At the DFT-PBEsol level, Cs3K2AuSb2 (cesium potassium gold antimonide) (#166) (+2.4% (0001) biaxial strain) (remark: without LO-TO splitting) shows an ω_max(Γ) of 166 cm-1.
At the rVV10 level, Sn3S3Se2Te (#146) (remark: without LO-TO splitting) shows an ω_max(Γ) of 274 cm-1.
According to optPBE-vdW, KLiS (potassium lithium sulfide) (#187) (remark: without LO-TO splitting) has an ω_max(Γ) of 396 cm-1.
According to PET-OMat-S (machine-learned potential), Ti4RuAlC2 (titanium ruthenium aluminum carbide) (#187) (remark: without LO-TO splitting) has an ω_max(Γ) of 605 cm-1.
According to DFT-HSE06, Li2HgSnSeTe3 (Cm) (+2.4% uniaxial strain along [010], other dimensions held) (remark: without LO-TO splitting) has an ω_max(Γ) of 326 cm-1.
According to GFN1-xTB (tight binding), Ag2TeI4 (#87) (+0.8% (100) biaxial strain) (remark: without LO-TO splitting) has an ω_max(Γ) of 169 cm-1.
At the r2SCAN+D3(BJ)-ATM level, SrSc2S4 (I422) (remark: without LO-TO splitting) shows an ω_max(Γ) of 404 cm-1.
According to PET-OMat-S (machine-learned potential), BaZnCu2P2 (P-3m1) (remark: without LO-TO splitting) has an ω_max(Γ) of 256 cm-1.
At the rVV10 level, AsP (#164) (external pressure of 4 GPa) (remark: without LO-TO splitting) shows an ω_max(Γ) of 405 cm-1.
At the DFT-PBEsol level, the Ca-Cu-Sn compound CaCu2Sn2 (#12) (uniaxial [001] strain of -1.5%, laterally clamped) (remark: without LO-TO splitting) shows an ω_max(Γ) of 231 cm-1.
At the DFT-r2SCAN level, CaCl2-type PtO2 (ε_[001] = -3%, uniaxial) (remark: without LO-TO splitting) shows an ω_max(Γ) of 711 cm-1. In experiments on unstrained PtO2 (α, P-3m1), the highest zone-centre phonon is 560 cm⁻¹ (Eg, highest of Raman-active modes only, Raman scattering).
According to MACE-MPA-0+D3(BJ) (machine-learned potential), Sn3S4Se2 (#156) (remark: without LO-TO splitting) has an ω_max(Γ) of 337 cm-1.
At the DFT-HSE06 level, the Rh-Zn-In compound Rh2ZnIn (#123) (+1% (110) biaxial strain) (remark: without LO-TO splitting) shows an ω_max(Γ) of 207 cm-1.
At the PET-OMAD-S (machine-learned potential) level, Cu3SbS4 (#215) (remark: without LO-TO splitting) shows an ω_max(Γ) of 299 cm-1. Experiment gives Cu3SbS4 (I-42m) a highest zone-centre phonon of 340 cm⁻¹ (nanostructure, micro-Raman).
According to DFT-PBEsol, Ag2Ga2SSe3 (C2) (remark: without LO-TO splitting) has an ω_max(Γ) of 331 cm-1.
At the MACE-MPA-0+D3(BJ) (machine-learned potential) level, AgAlTe2 (silver aluminum telluride) (#156) (remark: without LO-TO splitting) shows an ω_max(Γ) of 249 cm-1.
At the DFT-PBEsol level, AuAgCl6 (gold silver chloride) (#149) (strained +2.25% in shear between [0001] and [1-100]) (remark: without LO-TO splitting) shows an ω_max(Γ) of 301 cm-1.
According to DFT (LDA), GeSiO3 (#148) (remark: doubtful: it relaxed to a cell whose proportions differ from the given one's by over 8%; without LO-TO splitting) has an ω_max(Γ) of 785 cm-1.
At the DFT-PBEsol level, the Ti-Nb-Au compound TiNb2Au9 (#164) (remark: without LO-TO splitting) shows an ω_max(Γ) of 169 cm-1.
According to PET-OMat-S (machine-learned potential), Li2Se (lithium selenide) (#43) (remark: without LO-TO splitting) has an ω_max(Γ) of 420 cm-1.
According to rVV10, SnPtS3Te (P3m1) (remark: without LO-TO splitting) has an ω_max(Γ) of 294 cm-1.
At the DFT-PBEsol level, ordered Cd0.4Zn0.6Se0.6Te0.4 (#160) (-0.5% (11-20) biaxial strain) (remark: without LO-TO splitting) shows an ω_max(Γ) of 229 cm-1.
At the CHGNet 0.3.0 (machine-learned potential) level, PbSnTe2 (lead tin telluride) (#160) (uniaxial [1-100] strain of +2.4%, laterally clamped) (remark: without LO-TO splitting) shows an ω_max(Γ) of 101 cm-1. In the lab, unstrained Pb0.5Sn0.5Te (alloy, cubic rocksalt, Fm-3m) shows a highest zone-centre phonon of 41.13 cm⁻¹ (300 K, inelastic neutron scattering).
According to DFT-PBEsol, ordered K0.25Rb0.75ClF (#38) (strained +3.6% in shear between [001] and [100]) (remark: without LO-TO splitting) has an ω_max(Γ) of 427 cm-1.
According to DFT-r2SCAN, stannite Cu2ZnSiTe4 (ε_[110] = +0.75%, uniaxial) (remark: without LO-TO splitting) has an ω_max(Γ) of 345 cm-1.
According to DFT-PBEsol, AgKH2 (R3m) (remark: without LO-TO splitting) has an ω_max(Γ) of 1033 cm-1.
At the DFT-PBEsol level, orthorhombic VIr (ε_[100] = -1.5%, uniaxial) (remark: without LO-TO splitting) shows an ω_max(Γ) of 348 cm-1.
According to rVV10, InGaSe2Te (#8) (remark: without LO-TO splitting) has an ω_max(Γ) of 268 cm-1.
According to vdW-DF3-opt2, BiTeF (P3m1) (remark: without LO-TO splitting) has an ω_max(Γ) of 171 cm-1.
At the DFT-PBEsol level, EuMnSbF (Pmmn) (at 4.5 GPa) (remark: without LO-TO splitting) shows an ω_max(Γ) of 291 cm-1.
At the DFT-HSE06 level, CaNb2O6 (calcium niobium oxide) (#12) (remark: without LO-TO splitting) shows an ω_max(Γ) of 887 cm-1. Experiment gives CaNb2O6 (Pbcn) a highest zone-centre phonon of 904 cm⁻¹ (powder, FT-Raman at room temperature).
According to PET-OMAD-S+D3(BJ) (machine-learned potential), ordered Sn0.5Ge0.5Se2 (#12) (+0.75% (100) biaxial strain) (remark: doubtful: it relaxed to a cell whose proportions differ from the given one's by over 8%; without LO-TO splitting) has an ω_max(Γ) of 247 cm-1.